When the copper gallium chloride CuGaCl$_{4}$ [P$\bar{4}$2c, no. 112] is calculated with r²SCAN, the volume is 24.9 Å³ per atom. In the lab, CuGaCl4 (P-42c) shows a volume of 24.90 Å³/atom (288 K, diffraction).